[HSE06@PBE] W4S7Se in P3m1, +0.5% biaxial strain in the (0001) plane: theoretical band gap Eg = 1.20 eV
[r2SCAN+rVV10] SnMoS2Se2 in P3m1, -0.75% biaxial strain in the (0001) plane: theoretical band gap Eg = 0.00 eV
[GW (G₀W₀@LDA)] Sr3O2S in P-3m1, no. 164: theoretical band gap Eg = 4.11 eV
[PBE0@PBE] Na4ZrCO6 in C2, no. 5: theoretical band gap Eg = 5.81 eV
[GGA-PBEsol] GeO2 in Pa-3, no. 205: theoretical band gap Eg = 0.75 eV [experiment: GeO2 (rutile, P42/mnm): band gap 4.6 eV (single crystal, spectroscopic ellipsometry)]
[GGA-PBE] SbAlP2 in P-4m2, no. 115: theoretical band gap Eg = 0.00 eV
[GGA-PBEsol] VNbCN in P3m1, no. 156, -1.5% equibiaxial strain in (0001): theoretical band gap Eg = 0.00 eV
[LDA] AgIn2 in R3m, no. 160, at a pressure of 1.5 GPa: theoretical band gap Eg = 0.00 eV [experiment: AgIn2 (C16, I4/mcm) at ambient pressure: band gap 0 eV (a metal, no gap)]
[r²SCAN] HgZnS2 in P3m1, no. 156: theoretical band gap Eg = 0.86 eV
[B3LYP] CdZnO2 in P3m1, no. 156: theoretical band gap Eg = 1.53 eV
[vdW-DF-cx] HfSiO4 in Cmmm: theoretical band gap Eg = 1.76 eV [experiment: HfSiO4 (amorphous): band gap 6.0 eV]
[PW91] SiGe in P3m1, no. 156, +0.75% uniaxial deformation along [0001]: theoretical band gap Eg = 0.19 eV [experiment: Si0.5Ge0.5 (alloy, amorphous): optical gap 1.45 eV (film, hydrogenated a-Si,Ge:H, about 50 at.% Ge, glow discharge, Tauc plot)]
[GGA-PBEsol] Sr2ZrTiO6 in I4/m, no. 87: theoretical band gap Eg = 2.57 eV
[GGA-PBEsol] MgZnSSe in P3m1, no. 156: theoretical band gap Eg = 1.92 eV
[PBE0] MgZn3SSe2Te in Pm, no. 6: theoretical band gap Eg = 2.31 eV
[GGA-PBEsol] In4Sb3As in P-43m, no. 215: theoretical band gap Eg = 0.00 eV